crystal & space group & case & method & computed direct band gap [eV] & experimental value \\
\hline
SnSi3 & Pmn21 & - & HSE & 0.774 & - \\
Y3Sc2InN6 & Cmmm & - & B3PW91 & 1.980 & - \\
AgAlS2 & P42/m & on the lattice of AgAlSe2 & r2SCAN0 & 5.027 & unstrained AgAlS2 (chalcopyrite, I-42d): band gap 3.13 eV \\
Al2 Br2 S1 Se1 & P-1, #2 & - & HSE12+SOC & 4.573 & - \\
Mg1 O2 Zn1 & P-4m2, #115 & uniaxially strained by +2% along [001] & HSE & 3.650 & Mg1 O2 Zn1 (alloy, P63mc): band gap 4.5 eV (film) \\
Be3Hg3S4Se2 & P3m1 & - & B3PW91 & 0.891 & - \\
CO2 & C2 & - & DD-r2SCANH & 12.66 & - \\
O3 Sr1 & Aea2, #41 & external pressure of 15 GPa & HSE & 4.762 & - \\